Calculations on perovskite BaZrS3 [Pnma] with r2SCAN meta-GGA (remark: of the electrons alone, at long wavelengths) yield a refractive index of 2.87 and a birefringence of 0.0224.
With HSE06+D3, we obtain for NbSbO4 [Pna21] (remark: of the electrons alone, at long wavelengths) a refractive index of 2.31 and a birefringence of 0.0489. As measured, NbSbO4 (Pna21) has a refractive index of 2.4588 (stibiocolumbite, at 589 nm, greatest principal value, natural mineral, may contain Ta).
With revPBE, we obtain for α-GeS (remark: it relaxed far from the starting structure; of the electrons alone, at long wavelengths) a refractive index of 2.18 and a birefringence of 0.921. In the lab, it shows a refractive index of 3.48 (at 589 nm).
Calculations on zinc-blende AlP [F-43m, cubic] with revPBE (remark: of the electrons alone, at long wavelengths) yield a refractive index of 2.83 and a birefringence of 0.000. In experiments on AlP (F-43m), the refractive index is 3 (zincblende, 300 K).
Calculations on NaCl-type RbI with BLYP (remark: of the electrons alone, at long wavelengths) yield a refractive index of 1.61 and a birefringence of 0.000. As measured, RbI (Fm-3m) has a refractive index of 1.6474 (cubic, at 589 nm, 298 K).
With r2SCAN meta-GGA, we obtain for 6H-perovskite Ba3ZnSb2O9 (remark: of the electrons alone, at long wavelengths) a refractive index of 1.98 and a birefringence of 0.0344.
Calculations on 1:2 ordered perovskite Ba3MgNb2O9 with r²SCAN0 (remark: of the electrons alone, at long wavelengths) yield a refractive index of 2.02 and a birefringence of 0.0261.
With r²SCAN+D3, we obtain for stibnite Sb2S3 [Pnma, orthorhombic] (remark: of the electrons alone, at long wavelengths) a refractive index of 3.34 and a birefringence of 0.909. In experiments on Sb2S3 (Pnma), the refractive index is 4.49 (stibnite, single crystal, at 589 nm, smaller of two measured principal indices) and the size of the birefringence is 0.22 (stibnite, single crystal, at 656 nm, difference of two measured principal indices).
Calculations on berndtite (SnS2) [P-3m1, trigonal] (on the r2SCAN+rVV10 structure) with r²SCAN with spin-orbit coupling, by independent particles and with the shift to HSE06's gap, at long wavelengths yield a refractive index of 2.64 and a birefringence of 0.124. Experiment gives it a refractive index of 2.16 (along c) and a size of the birefringence of 0.69 (CdI2 type, single crystal, at 690 nm).
With PBE0, we obtain for orthorhombic I [Cmce, orthorhombic] (remark: of the electrons alone, at long wavelengths) a refractive index of 2.37 and a birefringence of 1.46. In the lab, it shows a refractive index of 3.34 (at 1800 nm).
Calculations on wolframite-type MgWO4 [P2/c] with DFT-LDA (remark: of the electrons alone, at long wavelengths) yield a refractive index of 2.11 and a birefringence of 0.227. When MgWO4 (P2/c) is measured, the refractive index is 2.167 (at 1064 nm, greatest principal value, prisms).
With r²SCAN+U with independent particles and r²SCAN+U's gap, at 589 nm, we obtain for rock-salt CoO (on the r2SCAN+U structure) a refractive index of 2.38 and a birefringence of 0.0394. When it is measured, the refractive index is 2.33 (B1, at 589 nm).
With r²SCAN+D3, we obtain for cubic perovskite LiBaF3 (remark: of the electrons alone, at long wavelengths) a refractive index of 1.59 and a birefringence of 0.000. Measurements on it find a refractive index of 1.64 (at 193 nm).
With BLYP, we obtain for olivine LiFePO4 (remark: of the electrons alone, at long wavelengths) a refractive index of 1.93 and a birefringence of 0.135. Experimentally, it has a refractive index of 1.702 (triphylite, at 589 nm, greatest principal value) and a size of the birefringence of 0.007 (triphylite, at 589 nm).
With r²SCAN+rVV10, we obtain for α-GeSe [Pnma] (remark: of the electrons alone, at long wavelengths) a refractive index of 3.57 and a birefringence of 0.211. As measured, it has a refractive index of 4.25 (at 589 nm).
Calculations on Na1 O5 V2 [Pmmn, orthorhombic] with revPBE (remark: of the electrons alone, at long wavelengths) yield a refractive index of 2.52 and a birefringence of 1.38.
Calculations on Li2SO4·H2O [P21, monoclinic] with RPBE (remark: of the electrons alone, at long wavelengths) yield a refractive index of 1.46 and a birefringence of 0.0267. In experiments on it, the refractive index is 1.4708 (single crystal, at 1530 nm, greatest principal value, 298 K) and the size of the birefringence is 0.024 (single crystal, at 1064 nm).
With revPBE+D3, we obtain for CTGS (Ca3Ga3TaSi2O14) (remark: of the electrons alone, at long wavelengths) a refractive index of 1.87 and a birefringence of 0.0822.
With revPBE+D3, we obtain for cubic BAs [F-43m] (remark: of the electrons alone, at long wavelengths) a refractive index of 3.11 and a birefringence of 0.000. In experiments on it, the refractive index is 3.04 (at 908 nm, Fabry-Perot interference).
With r²SCAN with independent particles and HSE06's gap, at long wavelengths, we obtain for wurtzite BeO [P63mc, hexagonal] (on the r2SCAN structure) a refractive index of 1.68 and a birefringence of 0.0130. In the lab, it shows a refractive index of 1.71 (average index) and a size of the birefringence of 0.015 (bromellite, at 589 nm).
With r2SCAN meta-GGA, we obtain for wulfenite (PbMoO4) [I41/a] (remark: of the electrons alone, at long wavelengths) a refractive index of 2.21 and a birefringence of 0.0872. Experiment gives it a refractive index of 2.3 and a size of the birefringence of 0.12 (wulfenite, single crystal, at 589 nm).
Calculations on Bi1 I1 Te1 [P3m1, trigonal] with revPBE+D3 (remark: of the electrons alone, at long wavelengths) yield a refractive index of 3.67 and a birefringence of 0.577.
With r²SCANh, we obtain for Ba9 O30 Sr1 Ti10 [P4, tetragonal] (remark: of the electrons alone, at long wavelengths) a refractive index of 2.26 and a birefringence of 0.120.
With RPBE, we obtain for B3 Ca4 Gd1 O10 [Cm, monoclinic] (remark: of the electrons alone, at long wavelengths) a refractive index of 1.78 and a birefringence of 0.0364. In the lab, it shows a size of the birefringence of 0.033 (single crystal, at 1064 nm).
Calculations on T′-Nd2CuO4 with PBE0 (remark: of the electrons alone, at long wavelengths) yield a refractive index of 2.16 and a birefringence of 0.262.
Calculations on spinel CdCr2O4 with PBE+D3 (remark: of the electrons alone, at long wavelengths) yield a refractive index of 2.48 and a birefringence of 0.000.
Calculations on Ba1 Nd2 O5 Zn1 [I4/mcm, tetragonal] with PBE+D3 (remark: of the electrons alone, at long wavelengths) yield a refractive index of 2.19 and a birefringence of 0.0206.
Calculations on Ga1 P1 with PBE+D3 (remark: of the electrons alone, at long wavelengths) yield a refractive index of 3.22 and a birefringence of 0.000. In experiments on it, the refractive index is 3.3 (at 650 nm).
With r2SCAN meta-GGA, we obtain for Cl1 K1 (remark: of the electrons alone, at long wavelengths) a refractive index of 1.50 and a birefringence of 0.000. In experiments on Cl1 K1 (Fm-3m), the refractive index is 1.49 (at 1064 nm).
With HSE06 hybrid DFT, we obtain for double perovskite Ba2EuSbO6 (on the r2SCAN structure) (remark: on the structure from r²SCAN, of the electrons alone, at long wavelengths) a refractive index of 1.97 and a birefringence of 0.000.
With HSE06 hybrid DFT, we obtain for ErFeO3 [Pnma] (on the r2SCAN structure) (remark: on the structure from r²SCAN, of the electrons alone, at long wavelengths) a refractive index of 2.23 and a birefringence of 0.0569.
Calculations on Te1 Zn1 (on the r2SCAN+rVV10 structure) with DFT (PBEsol) (remark: on the structure from r²SCAN+rVV10, of the electrons alone, at long wavelengths) yield a refractive index of 3.02 and a birefringence of 0.000. In the lab, Te1 Zn1 (F-43m) shows a refractive index of 2.79 (at 1064 nm).